DFT-PBE run on Hg2Zn2SeTe3 in Pm, +2% biaxial strain in the (001) plane finished: ΔE vs. the undeformed cell = 5.271 meV/atom, mean biaxial stress (tension positive) = 1.452 GPa
DFT-PBE run on vanadium tungsten oxide (VWO4) in Pc finished: density = 8.088 g/cm3, average nearest-neighbor distance = 2.005 Å, a = 4.940 Å, lattice parameter b = 4.929 Å, lattice constant c = 5.155 Å, conventional-cell β = 102.2 deg
DFT-PBEsol run on MnCrAsCl in P3m1, at 4 GPa finished: cell volume per atom = 16.0 Å3/atom
DFT-PBEsol run on In2AlAsSb2 in P3m1, +3% biaxial strain in the (0001) plane, other dimensions held (remark: without LO-TO splitting) finished: highest Γ-point phonon frequency = 296 cm⁻¹
DFT-PBE run on molybdenum cobalt silicide (MoCoSi) in F-43m finished: wavenumber of the lowest-lying optical phonon at the Brillouin zone centre (negative if imaginary) = 260.8 cm⁻¹
PET-OMat-S (machine-learned potential) run on manganese zinc cobalt sulfide (MnZnCo4S8) in F-43m (remark: without LO-TO splitting) finished: highest Γ-point phonon frequency = 385 cm⁻¹
PBE0@PBE run on ordered Mg0.25Zn0.75O in Pm finished: calculated energy band gap = 3.69 eV [observed: Mg0.25Zn0.75O (alloy, wurtzite, P63mc): band gap 3.8 eV (film, 300 K, optical absorption)]
rVV10 run on nickel iodide (NiI2) in C2/m, -1.6% uniaxial strain along [100] finished: largest I–ligand distance in the first coordination shell = 2.773 Å, average transverse strain = 0.466 %
DFT-PBEsol run on hafnium zirconium titanium nitride (HfZrTiN3) in P3m1, -0.5% biaxial strain in the (0001) plane finished: calculated energy band gap = 0.00 eV
GFN1-xTB (tight binding) run on In2Ga5P7 in R3m, +1.5% biaxial strain in the (0001) plane finished: cell volume per atom = 23.8 Å3/atom
DFT-r2SCAN run on chromium silver cadmium oxide (Cr3Ag4CdO8) in R-3m finished: net magnetic moment μ = 0.50 Bohr magnetons per atom
DFT-PBE run on Ga2In3BN6 in Cm finished: average Ga-site bond length (4 nearest neighbors) = 1.989 Å
DFT-PBEsol run on Fe2PtNi in Pmmm, -1.6% biaxial strain in the (010) plane finished: largest Pt–ligand distance in the first coordination shell = 2.613 Å, ε_⊥ (normal to the (010) plane) = 1.676 %
rev-vdW-DF2 run on sodium lithium scandium telluride (NaLiSc2Te4) in P4/mmm finished: formation enthalpy = -1.12 eV per atom
RPBE run on gallium vanadium sulfide (GaVS4) in Cmmm, at 2.5 GPa (remark: doubtful) finished: DOS near E_F (about ±0.2 eV) = 0.390 states/eV per atom
DFT-HSE06 run on Cd3Se2Te in P-3m1 finished: calculated energy band gap = 0.00 eV
SevenNet-l3i5 (machine-learned potential) run on sodium lithium yttrium telluride (NaLiY2Te4) in Cm finished: incompressibility = 23 GPa
r2SCAN+rVV10 run on VReS2Te2 in Pm finished: DOS near E_F (about ±0.4 eV) = 0.453 states/eV per atom
PBE+D3 run on ordered Bi2S1.5Te1.5 in R3m finished: calculated minimum direct energy gap = 0.300 eV [observed: Bi2S1.5Te1.5 (alloy, R-3m): band gap 0.2 eV (ARPES at 10-80 K)]
DFT-PBEsol run on ordered Ge2.5Si0.5N4 in I-4 finished: VRH shear modulus G = 106.4 GPa, polycrystalline Young's modulus (Hill) = 271.9 GPa, single-crystal elastic constant C11 = 280.8 GPa, single-crystal elastic constant C12 = 163.9 GPa, single-crystal elastic constant C13 = 163.1 GPa
DFT (LDA) run on barium indium germanide (BaIn4Ge3) in P4/mmm, on the lattice of BaIn4Si3 finished: DOS near E_F (about ±0.2 eV) = 0.536 states/eV per atom
DFT-r2SCAN run on Li-Pt-Sn compound LiPt2Sn in Fm-3m finished: DOS near E_F (about ±0.2 eV) = 0.409 states/eV per atom, avg. Fermi velocity v_F = 8.494 10⁵ m/s
EAM (force field) run on Ni-Co-Pd compound Ni2CoPd in P4/mmm finished: incompressibility = 156 GPa
RPBE run on Cu finished: incompressibility = 121 GPa [observed: bulk modulus 137.8 GPa]
revTPSS run on YScInN3 in I4mm finished: calculated minimum direct energy gap = 0.637 eV
optB86b-vdW run on tin lead oxide (Sn3PbO4), two-dimensional crystal, +1.6% uniaxial strain in its plane, at right angles to a shortest lattice vector, other dimensions held (remark: doubtful) finished: EA = 2.97 eV
DFT-PBE run on barium lead tin oxide (BaPbSn2O6) in P4/mmm finished: density = 7.894 g/cm3, average nearest-neighbor distance = 2.240 Å, a = 4.148 Å, lattice constant c = 8.287 Å, average Sn-site bond length (6 nearest neighbors) = 2.073 Å
DFT-r2SCAN run on CaMg2Bi2 in P-3m1 (remark: doubtful) finished: electron band mass = 0.07 m₀
rev-vdW-DF2 run on Sn5O6 in P21/c, +3.6% uniaxial strain along [001], other dimensions held finished: average nearest-neighbor distance = 2.103 Å, min. O–1NN distance = 2.087 Å, largest O–ligand distance in the first coordination shell = 2.157 Å
PBE+U run on CaCrSi2O7 in Cmcm finished: formation enthalpy = -2.90 eV per atom
DFT-PBE run on hcp Li in P63/mmc (remark: without LO-TO splitting) finished: highest Γ-point phonon frequency = 318 cm⁻¹
DFT-HSE06 run on platinum selenide (PtSe2), two-dimensional crystal, +2.4% uniaxial strain in its plane, at right angles to a shortest lattice vector finished: EA = 4.26 eV